Computed values

With LDA, we obtain for ε-titanium hydride (+1% biaxial strain in the (110) plane) a mean atomic volume of 6.8 Å3/atom. When unstrained TiH2 (I4/mmm) is measured, the volume is 7.25 Å³/atom (diffraction).
Calculations on TaNbN2 in Pmm2 with GGA-PBE yield a mean atomic volume of 11.0 Å3/atom.
With GGA-PBEsol, we obtain for NaCuH2Se2 in #5 a mean atomic volume of 20.8 Å3/atom.
Calculations on W3MoO12 in #75 (-3% biaxial strain in the (001) plane) with GGA-PBE yield a mean atomic volume of 13.7 Å3/atom.
With PET-OMAD-S (machine-learned potential), we obtain for TiTa in #65 (+1% biaxial strain in the (010) plane) a mean atomic volume of 17.1 Å3/atom.
With GFN1-xTB (tight binding), we obtain for 2H-gallium arsenide (-3% biaxial strain in the (0001) plane) a mean atomic volume of 23.0 Å3/atom. Measurements on unstrained GaAs (F-43m) find a volume of 22.59 Å³/atom (diffraction).
Calculations on Ba4Nb2O9 in #176 with GGA-PBEsol yield a mean atomic volume of 17.5 Å3/atom.
With r²SCAN+D3(BJ), we obtain for Ti3Se5Te in P3m1 a mean atomic volume of 22.7 Å3/atom.
With r²SCAN, we obtain for GeHf5N8 in #82 a mean atomic volume of 13.1 Å3/atom.
Calculations on SnSi7C8 in #156 with GGA-PBE yield a mean atomic volume of 11.2 Å3/atom.
With PET-OMat-S (machine-learned potential), we obtain for zinc metasilicate in #44 (+2% biaxial strain in the (010) plane) a mean atomic volume of 9.3 Å3/atom. In experiments on unstrained ZnSiO3 (C2/c), the volume is 11.05 Å³/atom (diffraction).
Calculations on B2 NiGa with PW91 yield a mean atomic volume of 12.4 Å3/atom. Experiment gives NiGa (Pm-3m) a volume of 12.02 Å³/atom (diffraction).